Simulation summary

In the lab, Ga0.75Al0.25N (alloy, P63mc) shows a band gap of 3.95 eV (film, 106 nm, 300 K, spectroscopic ellipsometry). With HSE06, we obtain for the point defect Pb_Al in ordered Ga0.75Al0.25N (space group P-43m, no. 215) (1 of 4 replaced) a theoretical width of the largest electronic gap close to EF of 1.712 eV, a theoretical electronic gap between occupied and empty levels of 0.377 eV, a total spin magnetic moment of the cell of 0.968 μB and a highest spin moment of any atom of 0.150 μB.
Calculations on the point defect Va_Ru[0] (next to 8 Ru and 6 Si) in Ru5Si3 (space group Pbam, no. 55) (supercell of 32 atoms, under silicon-rich conditions) with vdW-DF2 (remark: doubtful: it includes the strain energy of another functional's geometry) yield a formation energy E_f of 0.67 eV.
With PBE+D3, we obtain for the (11-20) surface plane of SrAl2Si2 (space group P-3m1, no. 164) (8.4 Å thick) an EA of 3.21 eV.
With PBE+D3(BJ), we obtain for a freestanding sheet of ordered AlSe0.5S0.5 (space group P-3m1, no. 164) (1-layer slab) (remark: doubtful) an ionization potential of 6.00 eV.
Calculations on cubic perovskite CsCdBr3 (space group Pm-3m) with PET-OMat-S (machine-learned potential) yield a polycrystalline longitudinal elastic wave velocity vl of 2.990 km/s, a transverse sound velocity vt of the polycrystalline aggregate of 1.592 km/s and a ΘD (elastic) of 161.1 K.
With PBE+D3(BJ), we obtain for the (110) surface plane of zinc-blende MgSe (8.4 Å thick) (remark: doubtful: it includes the strain energy of another functional's geometry) a surface energy of 0.68 J/m^2.
With PBE, we obtain for a neutral Si vacancy (site 2 of 3) in Si4GeSn3 (space group Cm) (32-atom cell) a density of states N(E) averaged over approximately EF ± 0.4 eV of 0.203 states/eV per atom.
Calculations on Bi substituting for Sn (next to 4 Si) in Sn2Ge3Si7 (space group P3m1) (1 in 6) with r2SCAN yield a lattice parameter a of 4.002 Å, a cell parameter along the c axis of 19.98 Å, a mean distance between the dopant and its 4 nearest neighbours of 2.658 Å and a volume change per atom of 0.714 %.